First-principles data

## Ni2Ge [P63/mmc], at 6 GPa
DFT-PBEsol results
a: 3.942 Å
c-axis lattice parameter: 4.955 Å
volumetric mass density: 9.464 g/cm³
⟨dNN⟩: 2.343 Å
shortest Ge–neighbor distance in the first coordination shell: 2.276 Å
maximum distance from Ge to its first-shell neighbors: 2.591 Å
measured: Ni2Ge (B8_1, P63/mmc) at ambient pressure: a = 3.934, c = 5.056 Å

## cubic EuF6O4Zr3 [#225]
PBE+U results
a: 11.02 Å

## orthorhombic sodium barium vanadium oxide Na3Ba2VO6 [#70]
PBE+U results
a: 6.940 Å
unit cell dimension b: 9.802 Å
c-axis lattice parameter: 22.20 Å

## tetragonal GeSb2Se4 [#119]
DFT-PBEsol results
a: 5.649 Å
c-axis lattice parameter: 11.14 Å
volumetric mass density: 5.903 g/cm³
⟨dNN⟩: 2.791 Å
shortest Ge–neighbor distance in the first coordination shell: 2.747 Å
maximum distance from Ge to its first-shell neighbors: 2.825 Å

## orthorhombic Ir-Ag-Cu compound IrAgCu [#44], at 3 GPa
DFT-PBEsol results
a: 2.598 Å
unit cell dimension b: 3.822 Å
c-axis lattice parameter: 8.435 Å
volumetric mass density: 14.42 g/cm³
⟨dNN⟩: 2.598 Å
average distance from the Ir site to its 12 nearest neighbors: 2.703 Å

## tetragonal gamma-AlLiO2, (001) biaxial strain, ε = +1%
DFT-PBEsol results
a: 5.225 Å
c-axis lattice parameter: 6.215 Å
volumetric mass density: 2.581 g/cm³
⟨dNN⟩: 1.810 Å
shortest Al–neighbor distance in the first coordination shell: 1.765 Å
maximum distance from Al to its first-shell neighbors: 1.779 Å
measured: unstrained AlLiO2 (P41212): a = 5.169, c = 6.268 Å; unstrained AlLiO2 (γ, P41212): density 2.55 g/cm³

## rhombohedral CGeSi2 [#160], uniaxial [0001] strain of +1%
DFT-PBE results
a: 3.426 Å
c-axis lattice parameter: 18.13 Å
volumetric mass density: 3.806 g/cm³
⟨dNN⟩: 2.048 Å
shortest Si–neighbor distance in the first coordination shell: 1.919 Å

## trigonal Al2As2GaP [#156]
DFT-PBEsol results
a: 3.964 Å
c-axis lattice parameter: 9.698 Å
volumetric mass density: 3.832 g/cm³
⟨dNN⟩: 2.411 Å
shortest Al–neighbor distance in the first coordination shell: 2.375 Å
maximum distance from Al to its first-shell neighbors: 2.458 Å

## hexagonal Pd-Cu-In-Bi compound PdCu3InBi [#187], at 8 GPa
DFT-r2SCAN results
a: 4.496 Å
c-axis lattice parameter: 5.459 Å
volumetric mass density: 10.79 g/cm³
⟨dNN⟩: 2.578 Å
shortest Bi–neighbor distance in the first coordination shell: 2.596 Å
maximum distance from Bi to its first-shell neighbors: 2.978 Å

## tetragonal Fe-Co-Ni compound Fe3Co3Ni4 [#99], uniaxial [001] strain of +2%
DFT-PBE results
a: 2.479 Å
c-axis lattice parameter: 18.25 Å
volumetric mass density: 8.574 g/cm³
⟨dNN⟩: 2.477 Å
shortest Fe–neighbor distance in the first coordination shell: 2.479 Å
maximum distance from Fe to its first-shell neighbors: 2.565 Å

## trigonal Cd4Mg2Se3Te3 [#156], uniaxial [11-20] strain of -1.6%
DFT-PBEsol results
a: 4.425 Å
c-axis lattice parameter: 21.69 Å
volumetric mass density: 5.107 g/cm³
⟨dNN⟩: 2.654 Å
shortest Te–neighbor distance in the first coordination shell: 2.741 Å
maximum distance from Te to its first-shell neighbors: 2.805 Å

## spinel Cr2FeS4 [#227]
DFT-PBE results
a: 9.896 Å
volumetric mass density: 3.949 g/cm³
⟨dNN⟩: 2.313 Å
shortest S–neighbor distance in the first coordination shell: 2.279 Å
maximum distance from S to its first-shell neighbors: 2.398 Å
measured: a = 9.966 Å (daubreeite, spinel type, 298 K, X-ray diffraction), density 3.832 g/cm³ (spinel, from unit cell)